- La3SnC (lanthanum tin carbide) [P-1]: DFT-r2SCAN EFG Vzz (Sn) -7.81 ×10²¹ V/m², EFG asymmetry (Sn) 0.68, EFG Vzz (C) -2.09 ×10²¹ V/m², EFG asymmetry (C) 0.21
- Bi8Te9 (bismuth telluride) [R-3m]: r²SCAN+rVV10 mean atoms-in-molecules (AIM) basin volume for Bi 29.6 Å^3, mean atoms-in-molecules (AIM) basin volume for Te 39.7 Å^3
- CsRb2IrBr6 (cesium rubidium iridium bromide) [Pmmn]: r²SCAN+rVV10 mean atomic volume 38.9 Å³/atom
- Sn4SbSe3 [I4/mmm]: r²SCAN+rVV10 real part ε1 of the complex permittivity for 633 nm light -0.71, imaginary relative permittivity (2nk) at 633 nm 33
- intermetallic Mg5Cu4Ag [P4/mmm]: DFT-r2SCAN λ_dip (reflectance) 690 nm, dip reflectance 69 %
- C6H6BrN5 [P21]: r²SCAN+rVV10 shifted to the HSE06 gap n(0) 1.82, high-frequency dielectric constant ε∞ 3.31, refractive index at a wavelength of 589 nm 1.88, zero-frequency electronic birefringence Δn(0) 0.308, birefringence (λ = 589 nm) 0.346, Abbe's number 17
- Mg4Pd2InAl [P-6m2]: DFT-r2SCAN n(Al 3p) per atom summed over filled states 2.9, barycentre of the filled part of the Al 3p band referenced to the Fermi energy -2.51 eV
- GdScO3 [P63/mmc]: r²SCAN shifted to the HSE06 gap n(0) 1.96, high-frequency dielectric constant ε∞ 3.83, refractive index at a wavelength of 589 nm 1.99, zero-frequency electronic birefringence Δn(0) 0.002, birefringence (λ = 589 nm) 0.000, Abbe's number 42 [experiment: GdScO3 (Pnma): refractive index 2.17 (film, ellipsometry at 400 nm)]
- Tl2P2S6 [Immm]: DFT-r2SCAN E_f -0.42 eV atom⁻¹
- CoVS3 [P21/m]: r²SCAN+rVV10 average electron effective mass 1.80 m_e
- K2PrSmS4 (potassium praseodymium samarium sulfide) [P2/m]: DFT-HSE06 (remark: 4f levels left out) computed electronic band gap 3.11 eV
- Rh4GeAs3 [Pm]: DFT-r2SCAN ⟨q_Bader⟩(Rh) -0.18 e, ⟨q_Bader⟩(Ge) 0.45 e, ⟨q_Bader⟩(As) 0.09 e
- intermetallic V6MoFe [Cmmm]: DFT-r2SCAN Js 0.016 T, spin polarisation at the Fermi level -17 %
- Ca2HfZrP4 (calcium hafnium zirconium phosphide) [P2/m]: DFT-r2SCAN mean atomic volume 21.1 Å³/atom
- Bi3TeS2 [P-3m1]: DFT-HSE06 computed electronic band gap 0.00 eV
- K6U5O15(AsO4)2 [P21/c]: r²SCAN shifted to the HSE06 gap refractive index at 589 nm for light polarized along c 1.83, refractive index at 589 nm for light polarized along b 1.88, n(589 nm) for E ⊥ bc 1.89